compound & space group & case & theory & remark & result & measured \\
\hline
MgLaTiO$_4$ & I4mm & - & DFT (r2SCAN) & - & E$_{form}$ -2.94 eV atom⁻¹ & - \\
nevskite (bismuth monoselenide) & - & (0001) plane strained biaxially by +1.6% & PET-MAD-S 1.6+D3(BJ) (machine-learned potential) & - & strain energy 2.690 meV per atom; average in-plane stress (tensile positive) 0.900 GPa & - \\
BiSbSe$_3$ & - & 2D form & HSE06@PBE & - & EA 4.78 eV & - \\
LuYO3 & P63/mmc & - & DFT (r2SCAN) & - & ρ 6.963 g/cm3; mean nearest-neighbor separation 2.206 Å; lattice parameter a 3.663 Å; c-axis lattice parameter 12.80 Å; mean distance between the yttrium site and the 5 closest atoms 2.164 Å & - \\
ordered V$_3$Ge$_{0.5}$Si$_{0.5}$ & Pm-3 & under uniaxial strain of +1% in the [001] direction & PET-OMat-S (machine-learned potential) & - & strain energy 0.493 meV per atom; σ$_{uniaxial}$ (tensile > 0) 1.277 GPa & - \\
Zr3SiO8 & Pmmm & - & LAK & - & theoretical bandgap 2.06 eV & - \\
NaLiTe & P4/nmm & - & PET-OMAD-S (machine-learned potential) & - & lowest zone-center optical phonon frequency (negative if imaginary) 68.48 cm⁻¹ & - \\
Ag$_7$In$_3$ & P3m1 & under uniaxial strain of -1.6% in the [0001] direction & DFT (PBE) & doubtful: the k-mesh, or the interpolation on it, may be too coarse & strain energy 1.414 meV per atom; σ$_{uniaxial}$ (tensile > 0) -0.952 GPa & - \\
germanium monosulfide & R3m & - & optB88-vdW & - & lowest zone-center optical phonon frequency (negative if imaginary) 129.0 cm⁻¹ & - \\
zinc metasilicate & R32 & -3% strain along [0001], no Poisson relaxation & HSE06@PBE & - & theoretical smallest direct gap 6.028 eV & - \\
Ta$_4$RuS$_8$ & P-3m1 & (0001) plane strained biaxially by -1.5% & PBE+D3(BJ) & - & V/N 16.9 Å3/atom & - \\
mercuric oxide & Imm2 & - & PBE+D3(BJ) & doubtful & V/N 17.5 Å3/atom & volume 16.13 Å³/atom (diffraction) \\